DFT results

| compound | space group | method | remark | bulk modulus [GPa] | lab value |
|---|---|---|---|---|---|
| Ta3Cd2 | I4/mmm | MACE-MPA-0 (machine-learned potential) | doubtful: it relaxed to a cell whose proportions differ from the given one's by over 8% | 97 | - |
| TaIrCo4 | F-43m | MACE-MPA-0 (machine-learned potential) | - | 242 | - |
| Y3Ni2Hg3 | P-62m | MACE-MPA-0 (machine-learned potential) | - | 68 | - |
| Ru2CoAl4 | R-3m | PBEsol | - | 167 | - |
| KHF2 | P6_3/mmc | Hartree-Fock | - | 21 | KHF2 (I4/mcm): bulk modulus 25.1 GPa (powder) |
| Co2PtPd | P4/nmm | PET-OMat-S (machine-learned potential) | - | 168 | - |
| Kr | Fm-3m | HSE06+D3 | - | 2 | Kr (solid, Fm-3m): bulk modulus 3.34 GPa (4 K, piston-cylinder compression) |
| orthorhombic CrI2 | - | r²SCAN+D3(BJ) | - | 17 | - |
| CoCu3Al4 | P4/mmm | MACE-MPA-0 (machine-learned potential) | - | 136 | - |
| TaCo5Zn4 | P4/mmm | MACE-MPA-0 (machine-learned potential) | doubtful: the cell is unstable against strain in DFT | 164 | - |
| CdNi2 | Pnma | r²SCAN | - | 147 | - |
| TiWIr6 | P-6m2 | PBEsol | - | 357 | - |
| Mn3Ni2 | P4/mmm | SevenNet-0 (machine-learned potential) | - | 168 | - |
| La2DyAg | I4/mmm | PET-OMat-S (machine-learned potential) | - | 35 | - |
| C16H22Br6F2As2Sn | P-1 | r²SCAN+D3(BJ) | - | 9 | - |
| MnPt3Ni4 | P4/mmm | r²SCAN | not the ground state; doubtful | 209 | - |